{"formula": "half-Heusler ScNiSb", "case": "temperature: 300, bands: hse06, carriers: holes, doping: 19", "experimental value": "hole mobility 24 cm²/(V s) (polycrystal, 295 K, Hall mobility, Hall effect)", "xc": "AMSET without the carriers' screening of phonons (r²SCAN's bands fitted to HSE06's, without spin-orbit coupling)", "mobility of holes at 300 K by AMSET [cm²/(V s)]": 415, "mobility of holes at 300 K by AMSET along the second-best axis [cm²/(V s)]": 415, "share of polar phonons in the pure crystal's scattering of holes at 300 K [%]": 92, "rate at which polar phonons scatter holes in the pure crystal at 300 K [per ps]": 12.1, "mobility with 10¹⁹ holes per cm³ at 300 K by AMSET [cm²/(V s)]": 205, "conductivity with 10¹⁹ holes per cm³ at 300 K by AMSET [S/cm]": 328}
{"formula": "Na-Ba-Hg-Bi compound NaBaHgBi", "sg": "F-43m", "case": "temperature: 300, bands: hse06, carriers: holes, doping: 19", "xc": "AMSET without the carriers' screening of phonons (r²SCAN's bands fitted to HSE06's, with spin-orbit coupling)", "mobility of holes at 300 K by AMSET [cm²/(V s)]": 153, "mobility of holes at 300 K by AMSET along the second-best axis [cm²/(V s)]": 153, "rate at which polar phonons scatter holes in the pure crystal at 300 K [per ps]": 38.8, "mobility with 10¹⁹ holes per cm³ at 300 K by AMSET [cm²/(V s)]": 135, "conductivity with 10¹⁹ holes per cm³ at 300 K by AMSET [S/cm]": 217, "Seebeck coefficient with 10¹⁹ holes per cm³ at 300 K by AMSET [μV/K]": 362}
{"formula": "alpha-SnS", "case": "temperature: 300, bands: hse06, carriers: holes, doping: 19", "experimental value": "hole mobility 90 cm²/(V s) (single crystal, 1e+18 carriers per cm³, 300 K, p-type)", "xc": "AMSET without the carriers' screening of phonons (r²SCAN's bands fitted to HSE06's, with spin-orbit coupling)", "mobility of holes at 300 K by AMSET [cm²/(V s)]": 55, "mobility of holes at 300 K by AMSET along the second-best axis [cm²/(V s)]": 72, "share of polar phonons in the pure crystal's scattering of holes at 300 K [%]": 85, "rate at which polar phonons scatter holes in the pure crystal at 300 K [per ps]": 51.8, "mobility with 10¹⁹ holes per cm³ at 300 K by AMSET [cm²/(V s)]": 42, "conductivity with 10¹⁹ holes per cm³ at 300 K by AMSET [S/cm]": 67}
{"formula": "half-Heusler ScNiBi", "case": "temperature: 300, bands: hse06, carriers: holes, doping: 19", "xc": "AMSET without the carriers' screening of phonons (r²SCAN's bands fitted to HSE06's, with spin-orbit coupling)", "mobility of holes at 300 K by AMSET [cm²/(V s)]": 429, "mobility of holes at 300 K by AMSET along the second-best axis [cm²/(V s)]": 429, "share of polar phonons in the pure crystal's scattering of holes at 300 K [%]": 93, "rate at which polar phonons scatter holes in the pure crystal at 300 K [per ps]": 9.0, "mobility with 10¹⁹ holes per cm³ at 300 K by AMSET [cm²/(V s)]": 243, "conductivity with 10¹⁹ holes per cm³ at 300 K by AMSET [S/cm]": 395}
{"formula": "Ag2MgSnTe4", "sg": "I-4", "case": "temperature: 300, bands: hse06, carriers: holes, doping: 19", "xc": "AMSET without the carriers' screening of phonons (r²SCAN's bands fitted to HSE06's, with spin-orbit coupling)", "mobility of holes at 300 K by AMSET [cm²/(V s)]": 95, "mobility of holes at 300 K by AMSET along the second-best axis [cm²/(V s)]": 85, "share of polar phonons in the pure crystal's scattering of holes at 300 K [%]": 94, "rate at which polar phonons scatter holes in the pure crystal at 300 K [per ps]": 32.3, "mobility with 10¹⁹ holes per cm³ at 300 K by AMSET [cm²/(V s)]": 56, "conductivity with 10¹⁹ holes per cm³ at 300 K by AMSET [S/cm]": 90}
{"formula": "As2Se3", "sg": "C2/m", "experimental value": "As2Se3 (phase not stated): hole mobility 45 cm²/(V s) (300 K)", "xc": "AMSET without the carriers' screening of phonons (r²SCAN's bands fitted to HSE06's, with spin-orbit coupling)", "mobility of holes at 300 K by AMSET [cm²/(V s)]": 30, "peak power factor with holes at 300 K by AMSET [μW/(cm K²)]": 16.7, "Seebeck coefficient with 10¹⁹ holes per cm³ at 300 K by AMSET [μV/K]": 387, "peak figure of merit with holes at 300 K for an assumed lattice": 0.39, "mobility of holes at 300 K by AMSET along the second-best axis [cm²/(V s)]": 37, "rate at which polar phonons scatter holes in the pure crystal at 300 K [per ps]": 83.8}
{"formula": "half-Heusler LuPdSb", "sg": "F-43m", "case": "temperature: 300, bands: hse06, carriers: holes, doping: 19", "xc": "AMSET without the carriers' screening of phonons (r²SCAN's bands fitted to HSE06's, with spin-orbit coupling)", "mobility of holes at 300 K by AMSET [cm²/(V s)]": 984, "mobility of holes at 300 K by AMSET along the second-best axis [cm²/(V s)]": 984, "share of polar phonons in the pure crystal's scattering of holes at 300 K [%]": 89, "rate at which polar phonons scatter holes in the pure crystal at 300 K [per ps]": 8.3, "mobility with 10¹⁹ holes per cm³ at 300 K by AMSET [cm²/(V s)]": 466, "conductivity with 10¹⁹ holes per cm³ at 300 K by AMSET [S/cm]": 746}
{"formula": "magnesium beryllium telluride MgBe3Te4", "sg": "Pmn21", "case": "temperature: 300, carriers: holes, doping: 19", "xc": "AMSET in r²SCAN with spin-orbit coupling", "mobility of holes at 300 K by AMSET [cm²/(V s)]": 148, "Seebeck coefficient with 10¹⁹ holes per cm³ at 300 K by AMSET [μV/K]": 222, "peak power factor with holes at 300 K by AMSET [μW/(cm K²)]": 11.8}